r2SCAN+rVV10+SOC run on CoGa5 [I4/mcm], Cd substituting for Ga (2-fold site), 1 in 20 (remark: doubtful: it includes the strain energy of another functional's geometry) finished: substitution energy = 1.05 eV
r2SCAN+rVV10 run on Sr₂SnO₄ (strontium orthostannate) [No. 138], Pd(Sn), 1 out of 4 finished: calculated widest gap near the Fermi level = 1.416 eV, calculated gap between filled and empty levels = 1.416 eV; vs measured: undoped Sr2SnO4 (Cmce): optical gap 4.6 eV (roughly, at an unstated temperature, by optical absorption)
GW (G₀W₀@r2SCAN) run on orthorhombic barium disilicide, F(Si) (site 2 of 3), 1 out of 16 finished: calculated widest gap near the Fermi level = 0.734 eV, calculated gap between filled and empty levels = 0.734 eV; vs measured: undoped BaSi2 (orthorhombic BaSi2 type, Pnma): band gap 1.3 eV (300 K, indirect)
rVV10 run on orthorhombic CuGeO3 [Pmma], As substituting for Ge, 1 in 8 (remark: not the ground state) finished: substitution energy = 1.72 eV
rev-vdW-DF2 run on CaHgBr2 [R-3m], (11-20) surface, 14.5 Å film (remark: doubtful: the result may owe much to the strain of another method's geometry) finished: calculated smallest direct gap = 2.091 eV
r2SCAN+D3(BJ) run on HfScTe₄ [No. 10] finished: lattice constant a = 6.641 Å, lattice constant b = 3.972 Å, lattice constant c = 6.895 Å
HSE06 hybrid DFT run on cubic SrTiO3 [Pm-3m], Au substituting for Ti, 12.5% Au (remark: doubtful: the cell's symmetry or starting geometry may have kept it from a lower structure) finished: calculated widest gap near the Fermi level = 1.340 eV, calculated gap between filled and empty levels = 0.000 eV; vs measured: undoped SrTiO3 (Pm-3m): band gap 3.2 eV (bulk)
HSE06 hybrid DFT run on PbFCl-type NdSF, (001) surface plane, 6.8 Å thick finished: calculated band gap = 2.69 eV; vs measured: bulk NdSF (tetragonal, PbFCl type, P4/nmm): optical gap 2.6 eV (diffuse reflectance)
OFR2 run on Rh₃Cr [No. 221], Pt(Rh), 16.7% Pt-doped finished: density of states within about 0.4 eV of the Fermi level = 1.062 states/eV per atom, spin polarisation near the Fermi level = 32.58 %, net spin moment of the cell = 3.289 μB, largest spin moment on one atom = 2.367 μB
r2SCAN meta-GGA run on Mg₂Ca₆O [No. 225], N(O), 1 out of 4 finished: substitution energy = 3.03 eV
r2SCAN+SOC run on RhAl6Ge2 [P-62m], (10-10) surface, 5.8 Å film finished: work function = 4.09 eV
DFT (PBEsol) run on Pd4S [P-421c] finished: energy of formation = -0.24 eV/atom; vs measured: formation enthalpy -67 kJ/mol, or -0.139 eV/atom (298 K)
r2SCAN meta-GGA run on RuSeTe [No. 14], (001) surface plane, 12.3 Å thick finished: ionization energy = 4.82 eV
HSE06 hybrid DFT run on PbSr₂Ba₂GeS₈ [No. 6] finished: median energy of the optical transitions = 7.075 eV
HSE12 run on Y3Sc2InN6 [C2/m], (100) surface, 15.0 Å film finished: calculated smallest direct gap = 1.538 eV
r2SCAN+D3(BJ) run on ScPoBr [No. 59], neutral V(Br), supercell size: 24 atoms, reference: pure elements finished: defect formation energy = 3.68 eV
r2SCAN meta-GGA run on Y8Ag2Ga [C2/m] finished: lattice constant a = 17.94 Å, lattice constant b = 5.205 Å, lattice constant c = 6.932 Å, density = 5.375 g/cm³, mean distance to the nearest neighbour = 2.928 Å, β of the conventional cell = 107.9 °
HSE06+D3(BJ) run on MoWAs₂Br₂ [No. 156], Se(Br) (next to 3 Mo), 1 out of 8 finished: calculated widest gap near the Fermi level = 0.565 eV, calculated gap between filled and empty levels = 0.000 eV
DFT (PBEsol) run on RhSbO₄ [No. 109], (110) surface plane, 11.6 Å thick finished: ionization energy = 6.06 eV
r2SCAN+D3(BJ) run on Al₂S₂ClBr [No. 8], Te(S) (site 2 of 2), 1 out of 12 finished: lattice constant a = 14.07 Å, lattice constant b = 3.700 Å, lattice constant c = 6.650 Å, mean distance from the doped site to its 3 nearest neighbours = 2.616 Å, change in volume per atom = 2.893 %
DFT (PBEsol) run on BiInSc₄N₂ [No. 187], neutral V(Bi), supercell size: 32 atoms, reference: pure elements finished: defect formation energy = 1.10 eV
HISS run on CmAs [Fm-3m], (001) surface, 14.5 Å film finished: calculated band gap = 0.00 eV
r2SCAN meta-GGA run on WTa₂O₆ [No. 136], (001) surface plane, 4.2 Å thick finished: work function = 2.97 eV
HSE06 hybrid DFT run on HfZnN₂ [No. 156], Ge(N) (6-fold site), 1 out of 18 (remark: doubtful) finished: calculated gap between filled and empty levels = 0.904 eV